| formula | space group | system | expt. | functional | theoretical energy gap [eV] |
|---|---|---|---|---|---|
| ordered Na$_{0.5}$Li$_{0.5}$IrO$_{2}$ | P2/m | ε$_{biax}$ = +2.4% in the (010) plane, all other strains zero | - | HSE06@PBE | 2.75 |
| SnGeSeTe | R3m | +0.5% biaxial strain in the (11-20) plane | - | LDA | 0.36 |
| AuCu$_{3}$Sn$_{4}$ | P2/m | ε$_{biax}$ = +1.5% in the (001) plane, all other strains zero | - | PBEsol | 0.00 |
| delafossite PrCuO$_{2}$ | - | -1% [1$\bar{1}$00] uniaxial strain | - | PBE | 0.00 |
| PdNi3Ge2Si2 | Pm | +1.6% biaxial strain in the (100) plane | - | LDA | 0.00 |
| LaCrGe$_{3}$ | P6$_{3}$/mmc | -1.5% biaxial strain parallel to (11$\bar{2}$0) | unstrained LaCrGe3 (hexagonal, P63/mmc): band gap = 0 eV (metallic, no gap) | r²SCAN | 0.00 |
| Mg$_{2}$CdSn$_{5}$O$_{8}$ | Pm | - | - | r²SCAN | 0.37 |
| ordered SrHf$_{0.5}$Zr$_{0.5}$O$_{3}$ | P4/mmm | - | - | HSE06@PBE | 5.30 |
| cubic perovskite CaSnO$_{3}$ | - | - | CaSnO3 (Pnma): optical gap = 4.44 eV (at an unstated temperature) | PBEsol0 | 3.72 |
| LaAg2In | Fm-3m | - | - | LDA | 0.00 |
| SnSi$_{5}$C$_{6}$ | P3m1 | ε$_{biax}$ = +2.25% in the (0001) plane, all other strains zero | - | GFN1-xTB (tight binding) | 1.97 |
| LiBaAs | P-6m2 | +2.4% biaxial strain in the (0001) plane, other dimensions held | - | HSE06 | 1.20 |
| CoVS$_{2}$Br$_{2}$ | - | atomically thin sheet, strained +1.5% along both in-plane axes | - | HSEsol | 0.00 |
| Si$_{3}$CO$_{8}$ | P1 | - | - | PBE0@PBE | 8.56 |
| full-Heusler MnFe$_{2}$Si | - | +2% [111] uniaxial strain | - | r²SCAN | 0.00 |
| 4H-ZnS | P6$_{3}$mc | -2.25% biaxial strain parallel to (0001) | unstrained ZnS (4H, P63mc): band gap = 3.85 eV | PBEsol | 2.13 |
| PbGe$_{3}$Si$_{2}$N$_{8}$ | C2 | - | - | mBJ | 2.32 |
| ordered In$_{0.125}$Ga$_{0.875}$Se$_{0.5}$S$_{0.5}$ | Cm | -1% [010] uniaxial strain | - | PBE+D3(BJ) | 1.15 |
| Be2C | Fm-3m | -2.25% uniaxial strain along [111], other dimensions held | - | HSE06@PBE | 1.88 |
| α-Zr$_{2}$N$_{2}$S | - | +1.2% biaxial strain parallel to (11$\bar{2}$0) | Zr2N2S (P63/mmc): optical gap = 2.9 eV (film, nanostructure, 99 nm, ellipsometry) | PBEsol | 0.53 |
| WTi$_{2}$VS$_{8}$ | Cmm2 | +1.2% biaxial strain parallel to (001) | - | TPSS | 0.00 |
| wurtzite AlP | - | +2% [1$\bar{1}$00] uniaxial strain | unstrained AlP (zincblende, F-43m): band gap = 2.45 eV (298 K, indirect) | HSE06@PBE | 2.50 |
| AgPb$_{4}$O$_{4}$Cl | - | atomically thin sheet, strained +1% along both in-plane axes | - | HSE06 | 3.89 |
| 15R-SiC | - | - | band gap = 2.99 eV (15R, indirect, exciton gap) | PBEsol | 1.84 |